First-principles data

Calculations on trigonal La₂GeBr₂ (P3̄m1) (temperature: 300) with Boltzmann equation in r2SCAN+D4 yield a direction-averaged lattice contribution to the thermal conductivity at room temperature from Boltzmann transport theory at the r2SCAN level of 4.02 W m-1 K-1.
Calculations on monoclinic AcCoN₃ (C2/m) with Boltzmann equation in r2SCAN yield a direction-averaged lattice contribution to the thermal conductivity at room temperature from Boltzmann transport theory at the r2SCAN level of 2.61 W m-1 K-1 and a r2SCAN κph at room temperature for a crystallite size of 50 nm of 1.6 W m-1 K-1.
With Boltzmann equation in r2SCAN, we obtain for SrCd2As2 (P-3m1) (temperature: 300, grain: 50) a direction-averaged lattice contribution to the thermal conductivity at room temperature from Boltzmann transport theory at the r2SCAN level of 2.89 W m-1 K-1, a minimum principal component of κph(300 K) from the BTE at the r²SCAN level of 2.38 W m-1 K-1, a κph anisotropy ratio (max/min, 300 K, r2SCAN-BTE) of 1.32, an average phonon linewidth-to-frequency ratio at room temperature from the Boltzmann transport equation with r2SCAN of 3.1 %, a relative coherence contribution to the lattice thermal conductivity at room temperature (BTE, r2SCAN) of 3 % and a r2SCAN κph at room temperature for a crystallite size of 50 nm of 1.5 W m-1 K-1.
Measurements on AlTaO4 (C2/m) find a thermal conductivity of 3.9 W/(m K) (polycrystal, 94.5% dense, 298 K, laser flash with DSC heat capacity). With Boltzmann equation in r2SCAN, we obtain for tetragonal aluminium tantalate (I4₁md) (temperature: 300, grain: 20) a direction-averaged lattice contribution to the thermal conductivity at room temperature from Boltzmann transport theory at the r2SCAN level of 10.84 W m-1 K-1 and a r2SCAN κph at room temperature for a crystallite size of 20 nm of 4.3 W m-1 K-1.
With Boltzmann equation in r2SCAN, we obtain for hexagonal KBC₇ (P6̄m2) (temperature: 300) a direction-averaged lattice contribution to the thermal conductivity at room temperature from Boltzmann transport theory at the r2SCAN level of 73.43 W m-1 K-1.
With Boltzmann equation in r2SCAN, we obtain for monoclinic barium disulfide (C2/c) (temperature: 300) a direction-averaged lattice contribution to the thermal conductivity at room temperature from Boltzmann transport theory at the r2SCAN level of 2.99 W m-1 K-1, a lowest directional κL at room temperature (r2SCAN) of 2.64 W m-1 K-1, a ratio of the largest to the smallest principal lattice thermal conductivity at room temperature calculated with r2SCAN of 1.2, an average frequency-normalised phonon broadening at room temperature at the r2SCAN level of 2.3 % and a relative coherence contribution to the lattice thermal conductivity at room temperature (BTE, r2SCAN) of 3 %.
Calculations on rhombohedral KSb(BO₃)₂ (R3̄) (temperature: 300) with Boltzmann equation in r2SCAN yield a direction-averaged lattice contribution to the thermal conductivity at room temperature from Boltzmann transport theory at the r2SCAN level of 7.34 W m-1 K-1.
In the lab, InGeTe3 (R-3) shows a thermal conductivity of 0.75 W/(m K) (polycrystal, 95% dense, 295 K, laser flash). Calculations on rhombohedral InGeTe₃ (R3̄) (temperature: 300) with Boltzmann equation in r2SCAN+rVV10 yield a direction-averaged lattice contribution to the thermal conductivity at room temperature from Boltzmann transport theory at the r2SCAN level of 1.77 W m-1 K-1, a minimum principal component of κph(300 K) from the BTE at the r²SCAN level of 0.71 W m-1 K-1, a maximum-to-minimum directional phonon thermal conductivity ratio at room temperature from vdW-corrected r²SCAN of 3.3, a mean phonon Γ/ω (r2SCAN+vdW, 300 K) of 2.7 % and a relative coherence contribution to the lattice thermal conductivity at room temperature (BTE, r2SCAN) of 6 %.
With Boltzmann equation in r2SCAN, we obtain for tetragonal HoBiThO₂ (I4mm) (temperature: 300) a direction-averaged lattice contribution to the thermal conductivity at room temperature from Boltzmann transport theory at the r2SCAN level of 5.20 W m-1 K-1, a minimum principal component of κph(300 K) from the BTE at the r²SCAN level of 3.28 W m-1 K-1, a κph anisotropy ratio (max/min, 300 K, r2SCAN-BTE) of 1.88, an average phonon linewidth-to-frequency ratio at room temperature from the Boltzmann transport equation with r2SCAN of 1.5 % and a relative coherence contribution to the lattice thermal conductivity at room temperature (BTE, r2SCAN) of 2 %.
With Boltzmann equation in r2SCAN, we obtain for CaZnF4 (I41/a) (temperature: 300) a direction-averaged lattice contribution to the thermal conductivity at room temperature from Boltzmann transport theory at the r2SCAN level of 2.00 W m-1 K-1.
With Boltzmann equation in r2SCAN, we obtain for Th2O2SeS (P4/nmm) (temperature: 300) a direction-averaged lattice contribution to the thermal conductivity at room temperature from Boltzmann transport theory at the r2SCAN level of 6.72 W m-1 K-1.
Calculations on orthorhombic AlGeF₇ (Imma) (temperature: 300) with Boltzmann equation in r2SCAN yield a direction-averaged lattice contribution to the thermal conductivity at room temperature from Boltzmann transport theory at the r2SCAN level of 3.43 W m-1 K-1.
Calculations on orthorhombic TiP₂S₆ (Fdd2) (temperature: 300) with Boltzmann equation in r2SCAN+rVV10 yield a direction-averaged lattice contribution to the thermal conductivity at room temperature from Boltzmann transport theory at the r2SCAN level of 2.71 W m-1 K-1.
With Boltzmann equation in r2SCAN, we obtain for orthorhombic LuCuS₂ (Pnma) a direction-averaged lattice contribution to the thermal conductivity at room temperature from Boltzmann transport theory at the r2SCAN level of 2.03 W m-1 K-1.
With Boltzmann equation in r2SCAN, we obtain for rocksaline MgWN₂ (temperature: 300) a direction-averaged lattice contribution to the thermal conductivity at room temperature from Boltzmann transport theory at the r2SCAN level of 78.07 W m-1 K-1 and a relative coherence contribution to the lattice thermal conductivity at room temperature (BTE, r2SCAN) of 0.0 %.
Calculations on orthorhombic KAcHf₂O₆ (Pmn2₁) (temperature: 300) with Boltzmann equation in r2SCAN yield a direction-averaged lattice contribution to the thermal conductivity at room temperature from Boltzmann transport theory at the r2SCAN level of 2.29 W m-1 K-1, a minimum principal component of κph(300 K) from the BTE at the r²SCAN level of 2.10 W m-1 K-1, a κph anisotropy ratio (max/min, 300 K, r2SCAN-BTE) of 1.15, an average phonon linewidth-to-frequency ratio at room temperature from the Boltzmann transport equation with r2SCAN of 3.6 % and a relative coherence contribution to the lattice thermal conductivity at room temperature (BTE, r2SCAN) of 25 %.
Calculations on monoclinic Sr₂UO₅ (P2₁/c) (temperature: 300) with Boltzmann equation in r2SCAN yield a direction-averaged lattice contribution to the thermal conductivity at room temperature from Boltzmann transport theory at the r2SCAN level of 1.86 W m-1 K-1, a lowest directional κL at room temperature (r2SCAN) of 1.68 W m-1 K-1, a ratio of the largest to the smallest principal lattice thermal conductivity at room temperature calculated with r2SCAN of 1.2, an average frequency-normalised phonon broadening at room temperature at the r2SCAN level of 3.8 % and a relative coherence contribution to the lattice thermal conductivity at room temperature (BTE, r2SCAN) of 23 %.
With Boltzmann equation in r2SCAN, we obtain for trigonal BaSi₂B₂O₈ (P3̄) (temperature: 300) a direction-averaged lattice contribution to the thermal conductivity at room temperature from Boltzmann transport theory at the r2SCAN level of 4.35 W m-1 K-1, a lowest directional κL at room temperature (r2SCAN) of 1.07 W m-1 K-1, a ratio of the largest to the smallest principal lattice thermal conductivity at room temperature calculated with r2SCAN of 5.6, an average frequency-normalised phonon broadening at room temperature at the r2SCAN level of 2.9 % and a relative coherence contribution to the lattice thermal conductivity at room temperature (BTE, r2SCAN) of 10 %.
With Boltzmann equation in r2SCAN, we obtain for orthorhombic lithium uranate (Pbam) (temperature: 300) a direction-averaged lattice contribution to the thermal conductivity at room temperature from Boltzmann transport theory at the r2SCAN level of 9.62 W m-1 K-1 and a relative coherence contribution to the lattice thermal conductivity at room temperature (BTE, r2SCAN) of 4 %.
With Boltzmann equation in r2SCAN, we obtain for hexagonal Ca₃Rh(CN)₃ (P6₃/m) (temperature: 300) a direction-averaged lattice contribution to the thermal conductivity at room temperature from Boltzmann transport theory at the r2SCAN level of 1.81 W m-1 K-1.
With Boltzmann equation in r2SCAN, we obtain for trigonal calcium bismuthide (P3̄m1) (temperature: 300) a direction-averaged lattice contribution to the thermal conductivity at room temperature from Boltzmann transport theory at the r2SCAN level of 1.85 W m-1 K-1.
Calculations on Ta2NbS3Cl3 (P3m1) (temperature: 300) with Boltzmann equation in r2SCAN+rVV10 yield a direction-averaged lattice contribution to the thermal conductivity at room temperature from Boltzmann transport theory at the r2SCAN level of 47.96 W m-1 K-1 and a relative coherence contribution to the lattice thermal conductivity at room temperature (BTE, r2SCAN) of 0.0 %.
Calculations on trigonal Na₂GeTeO₆ (P3̄1c) (temperature: 300) with Boltzmann equation in r2SCAN yield a direction-averaged lattice contribution to the thermal conductivity at room temperature from Boltzmann transport theory at the r2SCAN level of 8.00 W m-1 K-1.
With Boltzmann equation in r2SCAN+rVV10, we obtain for orthorhombic K₂PdAs₂ (Cmcm) (temperature: 300) a direction-averaged lattice contribution to the thermal conductivity at room temperature from Boltzmann transport theory at the r2SCAN level of 0.93 W m-1 K-1, a minimum principal component of κph(300 K) from the BTE at the r²SCAN level of 0.77 W m-1 K-1 and a κph anisotropy ratio (max/min, 300 K, r2SCAN-BTE) of 1.55.
Calculations on hexagonal Ge₃(BO₃)N₃ (P6₃/m) (temperature: 300) with Boltzmann equation in r2SCAN yield a direction-averaged lattice contribution to the thermal conductivity at room temperature from Boltzmann transport theory at the r2SCAN level of 17.19 W m-1 K-1.
Calculations on trigonal Nb₃SeBr₇ (P3m1) with Boltzmann equation in r2SCAN+D4 yield a direction-averaged lattice contribution to the thermal conductivity at room temperature from Boltzmann transport theory at the r2SCAN level of 3.87 W m-1 K-1, a minimum principal component of κph(300 K) from the BTE at the r²SCAN level of 0.82 W m-1 K-1 and a relative coherence contribution to the lattice thermal conductivity at room temperature (BTE, r2SCAN) of 2 %.
Calculations on rhombohedral barium hexafluoronickelate(IV) (R3̄) (temperature: 300) with Boltzmann equation in r2SCAN yield a direction-averaged lattice contribution to the thermal conductivity at room temperature from Boltzmann transport theory at the r2SCAN level of 3.23 W m-1 K-1 and a relative coherence contribution to the lattice thermal conductivity at room temperature (BTE, r2SCAN) of 5 %.
With Boltzmann equation in r2SCAN, we obtain for orthorhombic La₃HoO₄Te₂ (Amm2) (temperature: 300) a direction-averaged lattice contribution to the thermal conductivity at room temperature from Boltzmann transport theory at the r2SCAN level of 3.77 W m-1 K-1, a minimum principal component of κph(300 K) from the BTE at the r²SCAN level of 1.86 W m-1 K-1, a κph anisotropy ratio (max/min, 300 K, r2SCAN-BTE) of 2.56, an average phonon linewidth-to-frequency ratio at room temperature from the Boltzmann transport equation with r2SCAN of 1.9 % and a relative coherence contribution to the lattice thermal conductivity at room temperature (BTE, r2SCAN) of 6 %.
With Boltzmann equation in r2SCAN+rVV10, we obtain for Sr5Cd2Se7 (C2/m) (temperature: 300) a direction-averaged lattice contribution to the thermal conductivity at room temperature from Boltzmann transport theory at the r2SCAN level of 1.11 W m-1 K-1.
With Boltzmann equation in r2SCAN, we obtain for tetragonal CeThN₂Te (P4/nmm) (temperature: 300) a direction-averaged lattice contribution to the thermal conductivity at room temperature from Boltzmann transport theory at the r2SCAN level of 8.41 W m-1 K-1.
With Boltzmann equation in r2SCAN, we obtain for orthorhombic Na₂SrZnSb₂ (Pmc2₁) (temperature: 300) a direction-averaged lattice contribution to the thermal conductivity at room temperature from Boltzmann transport theory at the r2SCAN level of 0.58 W m-1 K-1.
Calculations on monoclinic Rb₂Zn₁₀P₃I₁₃ (Cm) (temperature: 300) with Boltzmann equation in r2SCAN+rVV10 yield a direction-averaged lattice contribution to the thermal conductivity at room temperature from Boltzmann transport theory at the r2SCAN level of 0.26 W m-1 K-1, a minimum principal component of κph(300 K) from the BTE at the r²SCAN level of 0.23 W m-1 K-1, a κph anisotropy ratio (max/min, 300 K, r2SCAN-BTE) of 1.22, a mean phonon Γ/ω (r2SCAN+vdW, 300 K) of 7.1 % and an off-diagonal share of the phonon thermal conductivity at room temperature (r2SCAN including dispersion interactions) of 57 %.